Q: What does PBEsol give for orthorhombic Ba-Cu-Pd-Zn compound Ba2CuPd3Zn4 (C222) (-1% uniaxial strain along [100])?
A: The average volume per atom is 20.1 Å3/atom.

Task: estimate the MACE-MPA-0 (machine-learned potential) result for H-type lanthanum disilicate (-1.6% uniaxial strain along [010]).
Answer: average volume per atom 13.5 Å3/atom
Experiment gives unstrained La2Si2O7 (P-1) a volume of 13.17 Å³/atom (diffraction).

Task: estimate the r²SCAN+D3(BJ) result for C14H14N4O6 (P-1) (at 1 GPa).
Answer: average volume per atom 8.3 Å3/atom
When C14H14N4O6 (P-1) at ambient pressure is measured, the volume is 9.12 Å³/atom (100 K, diffraction).

Task: estimate the PET-OMat-S (machine-learned potential) result for tetragonal Fe-Ir-Cu compound FeIr9Cu2 (P4/mmm).
Answer: average volume per atom 13.9 Å3/atom

Q: What does BEEF-vdW give for rhombohedral AsSc2Te (R-3m) (+3% uniaxial strain along [11-20])?
A: The average volume per atom is 23.7 Å3/atom.

Task: estimate the PET-OMat-S+D3(BJ) (machine-learned potential) result for monoclinic C8H4N2 (P2_1/c) (at 1 GPa).
Answer: average volume per atom 10.3 Å3/atom
Measurements on C8H4N2 (P21/c) at ambient pressure find a volume of 11.77 Å³/atom (293 K, diffraction).

Task: estimate the HSE06 result for cubic Mg-Sc-Rh-Pt compound MgScRhPt (F-43m).
Answer: average volume per atom 15.9 Å3/atom

Q: What does CHGNet 0.3.0 (machine-learned potential) give for orthorhombic Ca-Pt-Au compound Ca2PtAu (Amm2) (+1.2% uniaxial strain along [100])?
A: The average volume per atom is 24.6 Å3/atom.

Q: What does r2SCAN give for monoclinic Mo-Ir-Ni compound MoIrNi (P2_1/m) (-1.5% biaxial strain in the (001) plane)?
A: The average volume per atom is 13.2 Å3/atom.

Task: estimate the r2SCAN result for tetragonal Al4As2GaSb3 (I-4m2).
Answer: average volume per atom 26.8 Å3/atom

Q: What does PBEsol give for monoclinic AsGa5N2P2 (C2) (C2 order) (remark: doubtful: it relaxed to a cell whose proportions differ from the given one's by over 8%)?
A: The average volume per atom is 16.5 Å3/atom.

Task: estimate the r2SCAN result for Ga4SbAs3 (Cm) (+1.5% uniaxial strain along [001]).
Answer: average volume per atom 24.4 Å3/atom

Q: What does MACE-MPA-0 (machine-learned potential) give for trigonal barium iridium rhodium oxide BaIrRhO6 (P-31c)?
A: The average volume per atom is 15.8 Å3/atom.

Task: estimate the PBEsol result for AlGaTe2 (P4/nmm) (-1.5% biaxial strain in the (001) plane).
Answer: average volume per atom 23.7 Å3/atom

Q: What does MACE-MPA-0 (machine-learned potential) give for monoclinic iron nickel germanide Fe5Ni6Ge (C2/m)?
A: The average volume per atom is 11.5 Å3/atom.

Q: What does r²SCAN+rVV10 give for TiRuFeGe (F-43m)?
A: The average volume per atom is 12.8 Å3/atom.